Computed values

AlB₂P₃ in No. 156 was studied in DFT-r2SCAN, where its lowest optical phonon at the zone centre (negative if imaginary) equals 123.2 cm⁻¹. Within SCAN+rVV10, Ge₂P₃N in No. 4 is found to have a density of states within about 0.4 eV of the Fermi level of 0.141 states/eV per atom. Within r2SCAN+D3(BJ), HfMoGe in No. 62 (under uniaxial strain of +0.5% in the [010] direction) is found to have a volume of 16.9 Å³/atom. Within DFT-PBEsol, Zn₅Ga₂S₈ in No. 119 is found to have a volume of 19.7 Å³/atom. Ga5PAs3Sb in R3m (+2.25% uniaxial strain along [11-20], other dimensions held) was studied in DFT-r2SCAN, where its energy relative to the unstrained cell equals 4.781 meV/atom and its uniaxial stress, positive in tension equals 2.828 GPa. YTlGeI6 in P312 was studied in DFT (LDA), where its volume equals 38.9 Å³/atom. Within DFT-PBEsol, Sc2AgZn in P4/mmm is found to have a density of states within about 0.2 eV of the Fermi level of 0.820 states/eV per atom, a mean Fermi velocity of 2.695 10⁵ m/s, a shear modulus (Hill average) of 41.97 GPa, a Young's modulus (Hill average) of 108.5 GPa, an elastic constant C11 of 118.1 GPa and an elastic constant C12 of 75.52 GPa. La₂GaFeO₆ in No. 148 was studied in DFT-HSE06 (remark: not the ground state), where its largest spin moment on one atom equals 4.151 μB. MoIr₂Al in No. 123 (same cell size and shape as MoNi₂Al) was studied in MACE-MPA-0 (machine-learned potential), where its lowest optical phonon at the zone centre (negative if imaginary) equals 137.9 cm⁻¹. RbSnAs in No. 156 was studied in DFT-r2SCAN, where its density equals 4.556 g/cm³, its mean distance to the nearest neighbour equals 2.969 Å, its lattice constant a equals 4.179 Å, its lattice constant c equals 6.726 Å and its mean distance from the Rb site to its 3 nearest neighbours equals 3.420 Å. TiVCr4 in F-43m was studied in revTPSS, where its volume equals 12.5 Å³/atom. Within DFT-PBEsol, InAl6N7 in R3m (-0.5% uniaxial strain along [0001]) (remark: without LO-TO splitting) is found to have a top optical phonon of 862 cm-1. Within BEEF-vdW, C11b Cr2Al in I4/mmm is found to have a density of states within about 0.2 eV of the Fermi level of 0.895 states/eV per atom and a mean Fermi velocity of 2.610 10⁵ m/s. Within rev-vdW-DF2, alpha-PbO in P4/nmm (-3% uniaxial strain along [001]) (remark: without LO-TO splitting) is found to have a top optical phonon of 391 cm-1. Na₂SrPbI₆ in No. 146 was studied in MACE-MPA-0 (machine-learned potential), where its energy of formation equals -1.36 eV/atom. Within DFT-r2SCAN, Ca₂LaTaO₆ in No. 148 is found to have a hole mass (harmonic mean over directions) of 2.873 m_e. Within DFT (LDA), CdPb2HgSTe3 in Pm (remark: doubtful: it includes the strain energy of another functional's geometry) is found to have an energy of formation of -0.20 eV/atom. Within DFT-PBEsol, Sr₃CaS₄ in No. 123 is found to have an elastic constant C13 of 19.44 GPa, an elastic constant C33 of 126.5 GPa, an elastic constant C44 of 27.51 GPa, a Poisson's ratio (Hill average) of 0.232, a longitudinal speed of sound in a polycrystal of 5.422 km/s and a transverse speed of sound in a polycrystal of 3.205 km/s. Hf₂ReS₃Te₃ in No. 156 was studied in PET-OMat-S (machine-learned potential) (remark: doubtful: it includes the strain energy of another functional's geometry), where its energy of formation equals -0.74 eV/atom. When Ni3Sn4 (C2/m) is measured, the volume is 17.86 Å³/atom (diffraction). Within DFT (LDA), Ni₃Sn₄ in No. 12 is found to have a volume of 16.9 Å³/atom. Experiment gives NaTbO2 (I41/amd) a = 4.631, c = 10.374 Å (α-LiFeO2 type). NaTbO2 in I41/amd was studied in DFT-PBEsol, where its lattice constant a equals 4.603 Å, its lattice constant c equals 10.27 Å, its density equals 6.529 g/cm³, its mean distance to the nearest neighbour equals 2.290 Å, its shortest distance from Na to its first shell of neighbours equals 2.320 Å and its longest distance from Na to its first shell of neighbours equals 2.320 Å. Within PET-OMat-S (machine-learned potential), Ca3ZnAl3Ge2 in P-62m is found to have an elastic constant C44 of 49.95 GPa, a Poisson's ratio (Hill average) of 0.202, a longitudinal speed of sound in a polycrystal of 5.493 km/s, a transverse speed of sound in a polycrystal of 3.356 km/s and an elastic Debye temperature of 399.0 K. Within GFN1-xTB (tight binding), InGaN₂ in No. 115 (at p = 10 GPa) is found to have a volume of 13.5 Å³/atom. Within DFT-HSE06, L21 ScCu₂In is found to have a computed band gap of 0.00 eV.